Computed values

compound	space group	system	theory	remark	result	measured
IrPdGe	No. 189	-	GGA-PBE	-	volume 15.4 Å³/atom	-
NaLiFeF₄	No. 74	-	PBE+U	-	volume 12.9 Å³/atom	-
C40 vanadium disilicide	-	-0.8% uniaxial strain along [11-20]	GGA-PBE	-	calculated band gap 0.00 eV	unstrained VSi2 (P6222): band gap = 0 eV (a metal, no gap)
GeSiO4	Imm2	at 2.5 GPa	PET-OMat-S (machine-learned potential)	-	volume 17.9 Å³/atom	-
zinc-blende SiGe	F-43m	-2% uniaxial strain along [111]	GGA-PBEsol	without LO-TO splitting	highest zone-center phonon 420 cm-1	Si0.5Ge0.5 (diamond-type random alloy, Fd-3m): highest zone-centre phonon = 490 cm⁻¹ (film, 300 K, Raman scattering)
β-gallium monosulfide	-	-2.25% biaxial strain in the (0001) plane	PBE+D3(BJ)	-	lattice constant a 3.506 Å; lattice constant c 15.58 Å; density 4.077 g/cm³; mean distance to the nearest neighbour 2.318 Å; shortest distance from S to its first shell of neighbours 2.318 Å; longest distance from S to its first shell of neighbours 2.318 Å	unstrained GaS (P63/mmc): density = 3.86 g/cm³ (298 K); unstrained GaS (hP8, P63/mmc): a = 3.585, c = 15.5 Å
TiPt₃	No. 221	on the lattice of TiCo3	optB88-vdW	-	mean Fermi velocity 3.524 10⁵ m/s	-
chromium mononitride	No. 139	at 5 GPa	r²SCAN	-	largest spin moment on one atom 2.295 μB	CrN (phase not stated) at ambient pressure: ordered moment = 2.36 μB (for Cr, 4.2 K, low-temperature distorted phase, neutron diffraction)
γ-gallium(II) selenide	-	+1% biaxial strain in the (0001) plane	LDA	-	volume 23.7 Å³/atom	unstrained GaSe (P63/mmc): volume = 24.24 Å³/atom (diffraction)
WMoS4	Pmma	at 1 GPa	GFN1-xTB (tight binding)	doubtful	electron effective mass 1.26 m_e	-
Mg3CoF8	Cmmm	-	MACE-MPA-0 (machine-learned potential)	without LO-TO splitting	highest zone-center phonon 486 cm-1	-
TmNi₂Ga₂Al	No. 191	-	GGA-PBE	-	lattice constant a 8.939 Å; lattice constant c 4.054 Å	-
silver chromium diselenide	No. 166	-	GGA-PBE	-	largest spin moment on one atom 2.839 μB	AgCrSe2 (R3m): ordered moment = 2.55 μB (for Cr, powder neutron diffraction)
zinc blende ZnS	F-43m	+1% biaxial strain in the (001) plane	PET-OMAD-S (machine-learned potential)	-	volume 19.4 Å³/atom	unstrained ZnS (F-43m): volume = 20.51 Å³/atom (diffraction)
BiSbSe₃	No. 8	-	MACE-MPA-0 (machine-learned potential)	doubtful: it includes the strain energy of another functional's geometry	formation energy -0.26 eV/atom	-
Cr2Se3	R-3	-	GGA-PBEsol	-	formation energy -0.50 eV/atom	Cr2Se3 (γ): formation enthalpy = -246.7 kJ/mol (298 K)